DFT results

Compound, Space group, Theory, Volume [Å³/atom], experiment
red bronze KMo3O9, C2/m, rVV10, 14, volume 13.59 Å³/atom (diffraction)
omeiite (OsAs₂), -, HSE06+D3, 16, "volume 16.66 Å³/atom (298 K, diffraction)"
half-Heusler ErPdBi, -, OFR2, 24, -
BaZnF4, Cmc21, revTPSS, 15, "volume 14.72 Å³/atom (113 K, diffraction)"
hexagonal Pd₂Ge, -, revTPSS, 15, -
zinc-blende CdTe, "F-43m, #216", HSE06+D3, 33, volume 34.01 Å³/atom (diffraction)
orthorhombic SiP, Cmc21, PBE, 24, "volume 20.64 Å³/atom (293 K, diffraction)"
tetragonal Zn₃As₂, "P4₂/nmc, #137", HSE06+D3, 20, volume 20.33 Å³/atom (diffraction)